First-principles data

Formula, Symmetry, Case, Functional, Remark, Computed widest gap near the Fermi level [eV], Computed gap between filled and empty levels [eV], measured
Pb2HfTiO6, "Cm, monoclinic", "neutral O vacancy defect (next to 1 Hf and 1 Ti), 30-atom simulation cell", DFT-LDA, -, 1.193, 0.749, -
γ-Si3N4, -, "neutral Si vacancy defect (4-fold site), 28-atom simulation cell", HSEsol, "doubtful: the cell, or its vacuum, may be too small for this result", 1.935, 1.841, "undoped Si3N4 (Fd-3m): band gap 4.85 eV (powder, soft X-ray emission and absorption)"
TaRuSb, F-43m, -, DFT (PBEsol), -, 0.620, 0.620, -
zincblende Si0.5Ge0.5, "F-43m, cubic", "neutral interstitial Ge, 54-atom simulation cell", DFT (PBEsol), -, 0.223, 0.223, "Si0.5Ge0.5 (alloy, amorphous): optical gap 1.45 eV (film, hydrogenated a-Si,Ge:H, about 50 at.% Ge, glow discharge, Tauc plot)"